Within DFT-HSE06, monoclinic CdZn2Se3(010) in No. 9 (18.4 Å film) is found to have a calculated lowest direct bandgap of 2.261 eV.

Within DFT-r2SCAN, orthorhombic Hg2Zn3S2Te3(010) in No. 44 (6.4 Å film) is found to have a calculated lowest direct bandgap of 0.748 eV.

AlBN2 in R3m was studied in sX-LDA, where its calculated lowest direct bandgap equals 5.103 eV.

Within DFT-HSE06, trigonal sodium bismuthide(10-11) in No. 165 (10.3 Å film) is found to have a calculated lowest direct bandgap of 0.401 eV. Measurements on Na3Bi (P63/mmc) find a band gap of 0.3 eV (film, 2 layers, 5 K, scanning tunnelling spectroscopy).

A two-dimensional (2D) nanosheet of monoclinic ThSe2Cl2 in No. 12 (2 layers) was studied in MGGAC, where its calculated lowest direct bandgap equals 2.290 eV.

Within DFT-HSE06, monoclinic Sr3RuC4(010) in No. 12 (3.7 Å film) is found to have a calculated lowest direct bandgap of 1.022 eV.

Within DFT-HSE06, orthorhombic Mg2ZnO3(100) in No. 36 (9.8 Å film) is found to have a calculated lowest direct bandgap of 4.103 eV.

rhombohedral hafnium disulfide in No. 166 was studied in GW (G0W0@HSE06), where its calculated lowest direct bandgap equals 3.367 eV.

Within DFT-r2SCAN, trigonal Pb2SnSSe2 in No. 164 is found to have a calculated lowest direct bandgap of 0.285 eV.

Within r2SCAN+rVV10, the (11-20) surface of CaMg2AsSb in P3m1 (13.5 Å film) is found to have a calculated lowest direct bandgap of 1.525 eV.

trigonal Rb2KRhCl6(10-10) in No. 164 (12.1 Å film) was studied in DFT-r2SCAN, where its calculated lowest direct bandgap equals 2.224 eV.

Within HSEsol, monoclinic PbCdOCl2(001) in No. 14 (8.9 Å film) is found to have a calculated lowest direct bandgap of 3.629 eV.

orthorhombic Lu2ZrO5(001) in No. 63 (10.7 Å film) was studied in HISS+SOC, where its calculated lowest direct bandgap equals 5.224 eV.

monoclinic Ga4Se3Te3(010) in No. 8 (8.1 Å film) was studied in rMS-RPBEl, where its calculated lowest direct bandgap equals 1.821 eV.

ilmenite-type zinc metagermanate was studied in HSEsol, where its calculated lowest direct bandgap equals 4.546 eV.

A sheet of Ca2SCl2 in R-3m (1 layer) was studied in rev-vdW-DF2, where its calculated lowest direct bandgap equals 4.184 eV.